Simulation summary

With r²SCANh, we obtain for gamma′-Ni3Al (Pm-3m) an elastic constant C$_{33}$ of 272 GPa, an elastic constant C$_{44}$ of 157 GPa and an elastic constant C$_{66}$ of 157 GPa. Measurements on it find a C44 of 125.1 GPa (single crystal, 300 K).
Calculations on delafossite copper(I) ferrite with revPBE yield a lattice parameter a of 3.092 Å and a lattice constant c of 17.281 Å. In the lab, CuFeO2 (R-3m) shows a = 3.036, c = 17.162 Å (3-layer polytype, powder, XRD).
With RPA, we obtain for Heusler Pd$_2$HfIn (on the r2SCAN structure) a binding energy per atom relative to free atoms of 4.74 eV per atom.
With B3LYP, we obtain for K2CuNbS4 (Fddd) a mean atomic volume of 28.8 Å³/atom. In experiments on it, the volume is 26.50 Å³/atom (diffraction).